Computed values

tetragonal Hf2 Mg2 O7 Sr1 (space group I4/mmm) | DD-RSH-CAM | theoretical energy band gap: 6.96 eV
Zr2PtS4Se2 (space group C2/m) | HSE06+D3(BJ) | theoretical energy band gap: 0.84 eV
trigonal H2 Mg2 O3 (space group P3̄m1), under uniaxial strain of -3% in the [112̄0] direction | vdW-DF-cx | theoretical energy band gap: 3.94 eV
tetragonal Ge1 Pt3 (space group I4/mcm) | HSE06 | theoretical energy band gap: 0.00 eV
tetragonal Ag1 Cu1 Se4 Ti1 Zn1 (space group I4̄) | evGW@r²SCAN | theoretical energy band gap: 1.86 eV
tetragonal Al1 Ni2 Rh1 (space group P4/mmm) | r²SCAN-L | theoretical energy band gap: 0.00 eV
Rb3ClI2 (space group Immm) | HSE06 | theoretical energy band gap: 4.84 eV
monoclinic As1 La4 P1 Sb2 (space group P2/m) | HISS+SOC | theoretical energy band gap: 0.00 eV
monoclinic Nb2 Pt1 Ta2 (space group Cm), under uniaxial strain of +1.2% in the [010] direction | HSE06 | theoretical energy band gap: 0.00 eV
monoclinic Ge1 In2 Pb1 Te2 (space group Cm), (001) in-plane biaxial strain of +3%, no out-of-plane cell relaxation | rVV10 | theoretical energy band gap: 0.00 eV
chalcopyrite copper indium sulfide (space group I4̄2d) | HSE06 | theoretical energy band gap: 1.29 eV [experiment: band gap = 1.53 eV (chalcopyrite, single crystal, 300 K, spectroscopic ellipsometry)]
tetragonal Ba1 Si2 Sn1 Zn1 (space group I4̄m2), constrained to the BaZnAlSi₂ lattice | HSE06 | theoretical energy band gap: 0.00 eV
orthorhombic digallium tritelluride (Ga₂Te₃) (space group Imm2) | PBEsol (remark: doubtful: the gap is so narrow that the bands may be crossed or inverted) | theoretical energy band gap: 0.07 eV [experiment: Ga2Te3 (defect zincblende, F-43m): band gap = 1.35 eV]
YRh4P3 (space group P4/mmm) | SOGGA | theoretical energy band gap: 0.00 eV
Mg2GaBiO6 (space group R3), -1.5% biaxial strain in the (10-10) plane | QSGW | theoretical energy band gap: 4.02 eV
BaLaZn2Si2 (space group P-3m1), -2% biaxial strain in the (0001) plane | HSE06 | theoretical energy band gap: 0.00 eV